Simulation summary

With DFT-PBEsol, we obtain for MgCdZnS$_{3}$ [P3m1] a θ$_{D}$ from the mean sound velocity of 283.7 K.
With PET-MAD-S 1.6+D3(BJ) (machine-learned potential), we obtain for SnSi2N4 [Imma] a θ$_{D}$ from the mean sound velocity of 917.0 K.
With DFT-r2SCAN, we obtain for AlB2-type TaB2 [P6/mmm] a θ$_{D}$ from the mean sound velocity of 642.5 K. When it is measured, the Debye temperature is 545 K.
Calculations on Zn$_{3}$S$_{2}$Te [P3m1] with DFT-r2SCAN yield a θ$_{D}$ from the mean sound velocity of 299.7 K.
Calculations on gallium(III) arsenide [P6$_{3}$/mmc] with GFN1-xTB (tight binding) yield a θ$_{D}$ from the mean sound velocity of 200.8 K. Experimentally, GaAs (zincblende, F-43m) has a Debye temperature of 344 K (300 K).
Calculations on InGaSbAs [I212121] with DFT-PBE yield a θ$_{D}$ from the mean sound velocity of 237.9 K.
With DFT-PBEsol, we obtain for Al4As3Sb [Pmm2] (on the lattice of Ga4As3Sb) a θ$_{D}$ from the mean sound velocity of 349.8 K.
With PET-OMAD-S (machine-learned potential), we obtain for niobium digermanide [Cmcm] a θ$_{D}$ from the mean sound velocity of 328.8 K.
With PET-OMAD-S (machine-learned potential), we obtain for ordered In$_{0.8}$Ga$_{0.2}$N [Imm2] a θ$_{D}$ from the mean sound velocity of 393.6 K.
Calculations on ordered In$_{0.5}$Al$_{0.5}$Sb [P$\bar{4}$m2] with DFT-PBE yield a θ$_{D}$ from the mean sound velocity of 230.5 K.
Calculations on wurtzite aluminium antimonide with DFT-PBE yield a θ$_{D}$ from the mean sound velocity of 279.0 K. When AlSb (F-43m) is measured, the Debye temperature is 292 K (referred to 0 K).
With MEAM (force field), we obtain for CoFeNi2 [Pmmm] (remark: not the ground state) a θ$_{D}$ from the mean sound velocity of 474.1 K.
With DFT (LDA), we obtain for CdZnSSe [Pmm2] a θ$_{D}$ from the mean sound velocity of 249.8 K.
With DFT (LDA), we obtain for LiAlSe2 [R-3m] a θ$_{D}$ from the mean sound velocity of 386.6 K.
Calculations on TiMoC$_{2}$ [P4/mmm] with DFT-PBEsol yield a θ$_{D}$ from the mean sound velocity of 860.2 K.
Calculations on Ba$_{2}$LaNbO$_{6}$ [C2/m] with DFT-PBEsol yield a θ$_{D}$ from the mean sound velocity of 347.3 K.
With EAM (force field), we obtain for cobalt metal [Fd$\bar{3}$m] a θ$_{D}$ from the mean sound velocity of 442.3 K. In the lab, Co (P63/mmc) shows a Debye temperature of 443 K (calorimetric, low-temperature limit).
Calculations on marcasite-type ruthenium diantimonide with r2SCAN+rVV10 yield a θ$_{D}$ from the mean sound velocity of 377.9 K. Experimentally, RuSb2 (Pnnm) has a Debye temperature of 359 K (single crystal, calorimetric, specific heat).
Calculations on Ga$_{2}$B$_{3}$P$_{5}$ [Imm2] with MACE-MPA-0 (machine-learned potential) yield a θ$_{D}$ from the mean sound velocity of 516.6 K.
With GFN1-xTB (tight binding), we obtain for ordered Ga$_{0.2}$Al$_{0.8}$As [R3m] a θ$_{D}$ from the mean sound velocity of 309.6 K.
Calculations on CaCuO2 [P4/mmm] with DFT-r2SCAN yield a θ$_{D}$ from the mean sound velocity of 572.6 K.
Calculations on ordered Hf$_{0.5}$Ti$_{0.5}$S$_{2}$ [P2$_{1}$/m] with DFT-PBEsol yield a θ$_{D}$ from the mean sound velocity of 345.2 K.
With DFT-PBEsol, we obtain for sodium stannite [P2$_{1}$2$_{1}$2$_{1}$] a θ$_{D}$ from the mean sound velocity of 314.3 K.
Calculations on Ga$_{5}$AlN$_{6}$ [Cm] with PET-OMAD-S (machine-learned potential) yield a θ$_{D}$ from the mean sound velocity of 631.6 K.